Calculated properties

1. Zr3GeO8 [I-42m, No. 121], [001] axis strained uniaxially by +0.8%: HSE computed band gap Eg 5.79 eV
2. MgCdY6Al4 [P4/mmm, No. 123]: r²SCAN cell volume per atom 24.5 A^3/atom
3. ScAl6BP8 [P3m1, No. 156]: GGA-PBEsol computed minimum direct band gap 0.706 eV
4. KSnAs [P63mc, No. 186], -2% (10-10) biaxial strain: PET-MAD-S 1.6 (machine-learned potential) cell volume per atom 30.6 A^3/atom; vs measured: unstrained KSnAs (P63mc): volume 31.13 Å³/atom (diffraction)
5. CsPdAu3C6N6 [P312]: r²SCAN (remark: doubtful: the average over energy may be far from the value at the Fermi level itself, and can even change the other way) electronic DOS in a window of about ±0.4 eV centered on the Fermi energy 0.329 states/eV per atom
6. GaBNAs [Cmm2, No. 35]: DFT-LDA (remark: doubtful: the gap is so narrow that the bands may be crossed or inverted) computed band gap Eg 0.10 eV
7. Y2FeMoCSi2 [Cm]: PET-OMat-S (machine-learned potential) G_VRH 62.93 GPa, Young's modulus (Voigt–Reuss–Hill average) 161.7 GPa, Hill-averaged Poisson ratio 0.284, longitudinal sound velocity vl (polycrystalline) 6.042 km s⁻¹, polycrystalline transverse sound velocity 3.316 km s⁻¹, ΘD (elastic) 432.4 K
8. Lu3O4I [P4/mmm, No. 123], constrained to the Lu3O4At lattice: r²SCAN average nearest-neighbour interatomic distance 2.353 angstrom, mean I-site bond distance (CN = 20) 3.763 angstrom
9. YAgAl [P-62m, No. 189]: HSE cell volume per atom 21.4 A^3/atom
10. Ga2SeS [P2/m, No. 10]: rev-vdW-DF2 cell volume per atom 23.5 A^3/atom
11. TaW4MoAs6 [P3m1, No. 156], [0001] axis strained uniaxially by -1.6%: r²SCAN electronic DOS in a window of about ±0.4 eV centered on the Fermi energy 0.915 states/eV per atom, strain-induced change in total energy 2.897 meV/atom, stress along the uniaxial loading direction (positive for tension) -3.864 GPa
12. SrBiFeNbO6 [R3, No. 146]: r²SCAN ΔHf -2.31 eV per atom